Within DD-r²SCANH with spin-orbit coupling, ZnNa₂GeO₄ (Pc) is found to have a theoretical band gap of 6.52 eV. Within rev-vdW-DF2, KNbS₂ (potassium niobium sulfide) (P6₃/mmc) is found to have a theoretical band gap of 0.82 eV. Tl₃I₂Br (Cmmm) was studied in HSE06, where its theoretical band gap equals 1.95 eV. Within DD-r²SCANH with spin-orbit coupling, kyawthuite (BiSbO₄) (C2/c) is found to have a theoretical band gap of 4.83 eV. Within r²SCAN+rVV10, Ta2BSe2 (P-3m1) is found to have a theoretical band gap of 0.00 eV. Cs₂SbI₂Cl₃ (Cm) was studied in r²SCAN, where its theoretical band gap equals 2.91 eV. KBiO₂ (potassium bismuth oxide) (C2/c) was studied in HSE06, where its theoretical band gap equals 2.72 eV. Within TASK, Lu₂CI₂ (P3̄m1) is found to have a theoretical band gap of 1.19 eV. Within HSE06+D3, alpha-PbO is found to have a theoretical band gap of 1.76 eV. Measurements on PbO (P4/nmm) find a band gap of 1.9 eV (litharge (α, tetragonal)). TlFeO₂ (thallium iron oxide) (I4̄2d) was studied in HSE06, where its theoretical band gap equals 3.21 eV. Within DD-r²SCANH with spin-orbit coupling, MgBeIn₂Te₅ (magnesium beryllium indium telluride) (P1) is found to have a theoretical band gap of 2.10 eV. Within G0W0 with spin-orbit coupling, BiSeBr (Pnma) is found to have a theoretical band gap of 1.73 eV. Experiment gives it an optical gap of 1.54 eV (light polarised E perpendicular to c). TlLaCd3Se5 (P3m1) was studied in DD-r²SCANH with spin-orbit coupling, where its theoretical band gap equals 1.77 eV. TlAg₂InTe₄ (thallium silver indium telluride) (I4̄2m) was studied in HSE06, where its theoretical band gap equals 0.17 eV. Within r²SCAN+rVV10, BaAlGe (barium aluminum germanide) (P6̄m2) is found to have a theoretical band gap of 0.00 eV. In the lab, it shows a band gap of 0 eV (a metal, no gap). LiBiTe2 (Fdd2) was studied in HSE06, where its theoretical band gap equals 0.93 eV. Within DD-r²SCANH with spin-orbit coupling, LiMg₂AlTe₄ (lithium magnesium aluminum telluride) (I4̄) is found to have a theoretical band gap of 3.46 eV. LiBaAgSe₂ (lithium barium silver selenide) (P3m1) was studied in G0W0 with spin-orbit coupling, where its theoretical band gap equals 2.43 eV. CsMgI₃ (cesium magnesium iodide) (P6₃/mmc) was studied in r²SCAN+rVV10, where its theoretical band gap equals 3.63 eV. As measured, CsMgI3 (P63/mmc) has a band gap of 4.8 eV (CsNiCl3 type, approximate value). Sr2GaNbO6 (I4/m) was studied in DD-r²SCANH with spin-orbit coupling, where its theoretical band gap equals 5.84 eV. When it is measured, the band gap is 3.8 eV (powder, diffuse reflectance). Within HSE06, beta-CuSCN (P6₃mc) is found to have a theoretical band gap of 3.20 eV. Experimentally, it has a band gap of 3.6 eV. Within HSE06, KTlWO₄ (potassium thallium tungsten oxide) (P1̄) is found to have a theoretical band gap of 5.02 eV. LiZnO (lithium zinc oxide) (R3̄m) was studied in HSE06, where its theoretical band gap equals 1.33 eV. Within HSE06, HgInAlTe4 (I-4) is found to have a theoretical band gap of 1.53 eV. antiperovskite Na₃HTe was studied in HSE06, where its theoretical band gap equals 3.53 eV. Within DD-r²SCANH with spin-orbit coupling, LaCoN3 (C2/m) is found to have a theoretical band gap of 1.34 eV. Within r²SCAN, MgCd₂MoO₆ (magnesium cadmium molybdenum oxide) (R3) is found to have a theoretical band gap of 2.52 eV. Within HSE06, Zn₄Te₅ (zinc telluride) (C2) is found to have a theoretical band gap of 1.80 eV. NaInBr₂ (sodium indium bromide) (R3̄m) was studied in HSE06, where its theoretical band gap equals 2.87 eV. Li2HgGeO4 (I-42m) was studied in PBEsol, where its theoretical band gap equals 1.16 eV. intermetallic RbAu (Fm3̄m) was studied in HSE06, where its theoretical band gap equals 2.64 eV. Within DD-r²SCANH, Li₂B₄O₇ (I4₁cd) is found to have a theoretical band gap of 10.22 eV. As measured, it has an optical gap of 7.3 eV (absorption edge).